DFT results

MgHfO3 (R3c, #161) by HSE06 → electronic permittivity 3.67, lowest optical vibration at Γ 160 cm⁻¹, highest vibration at Γ, with the longitudinal shift 767 cm⁻¹
Al8Cr3Te16 (P-3m1, #164) by r²SCAN+rVV10 → exfoliation energy 14.8 meV/Å²
SrMgO2 (Pnma, #62) by HSE06 → theoretical band gap 4.69 eV
ordered GeTe0.5S1.5 (I-4, #82) by r²SCAN → shear modulus 14 GPa, Young's modulus 35 GPa
ScTiNb2C3N (P4/nmm), (001) surface, slab: large by RPBE → adsorption energy of O by RPBE 1.36 eV
Zr13Hg6N8 (P-3m1, #164) by PBEsol → bulk modulus 156 GPa
(11-1)-oriented Cd11Zn4InPTe15 surface (Cm, #8) by r²SCAN → surface energy 0.28 J/m²
(101)-oriented TiVSb4 surface (P4/mcc, #124) by r²SCAN → surface energy 0.75 J/m²
NaPd3 (Pm-3m) by r²SCAN → density 9.09 g/cm³, cohesive energy 3.36 eV/atom, states at Fermi level 0.97 per eV per atom
Nd11Ni4In9 (Cmmm) by r²SCAN → bulk modulus 62 GPa
(112)-oriented Nb35WN18 surface (Cm, #8) by r²SCAN → surface energy 2.86 J/m²
Mn7Al2Bi6 (C2/m, #12) by r²SCAN → volume 22.0 Å³ per atom
Pt3Tl2Ga (P6/mmm, #191) by r²SCAN → volume 20.4 Å³ per atom
CoNi2OsRh2IrPt3 (P4mm, #99) by r²SCAN (remark: the magnetic order is undecided) → largest atomic moment 2.22 μB, magnetisation 0.23 T, size of the spin polarisation at Fermi level 28 %, lead of parallel spins over the best other order -4 meV per magnetic atom
Ba4Zr3TiS12 (P21/c) by r²SCAN+rVV10 → volume 24.2 Å³ per atom
Mg6ScHf5N12 (F222, #22) by r²SCAN → energy of formation -1.63 eV per atom
Al3RhS6 (R3, #146) by r²SCAN → density 3.66 g/cm³, energy above competing phases 49 meV/atom, cohesive energy 4.43 eV/atom
LiBaSr2Mg2CuP4 (P3, #143) by HSE06 → volume 23.1 Å³ per atom
CuTaO3 (C2/m, #12) by r²SCAN → volume 13.7 Å³ per atom
BeSc2SiO6 (P2_1/c, #14) by HSE06 → theoretical least direct gap 6.75 eV
LiBa2AlO4 (P2_1, #4) by r²SCAN → theoretical least direct gap 4.82 eV
(001)-oriented Mn2IrAu surface (P4/mmm, #123), slab: large by RPBE → adsorption energy of H by RPBE 0.02 eV, adsorption energy of N by RPBE -0.08 eV, adsorption energy of H less that of N by RPBE 0.10 eV
ThZnAsN (R-3m, #166) by r²SCAN → shear modulus 53 GPa, Young's modulus 136 GPa
Cd3Se2S (Cc, #9) by r²SCAN+rVV10 → theoretical least direct gap 1.16 eV
cubic Hf3N4 by r²SCAN → volume 10.8 Å³ per atom [measured: volume 10.75 Å³/atom (diffraction)]
MnIr2Au2Al (P4mm, #99) by r²SCAN → density 15.74 g/cm³, energy above competing phases 130 meV/atom, cohesive energy 5.04 eV/atom, states at Fermi level 0.48 per eV per atom
ZnB2O4 (R-3, #148), Co_Zn defect by the study of a defect (r²SCAN, against HSE06's band edges) → defect's formation energy in mid-gap, under the growth that favours it -0.01 eV
W4CoNi4Pt3 (Pmm2, #25) by r²SCAN → energy of formation -0.12 eV per atom
SrTeO3 (P21/m) by HSE06 → theoretical band gap 3.13 eV
MnBe2P2 (P4_2/nmc, #137), H_i defect by r²SCAN → binding energy of one added H atom -1.02 eV, volume that one added H atom takes up 0.0 Å³, change of the cell's net moment with one H atom added 1 μB
Hf2SnN MAX phase (P63/mmc), interstitial H by r²SCAN → binding energy of one added H atom -0.42 eV, volume that one added H atom takes up 2.6 Å³, change of the cell's net moment with one H atom added 0.00 μB
AcRh2Si2 (P2_1/c, #14) by r²SCAN → volume 19.8 Å³ per atom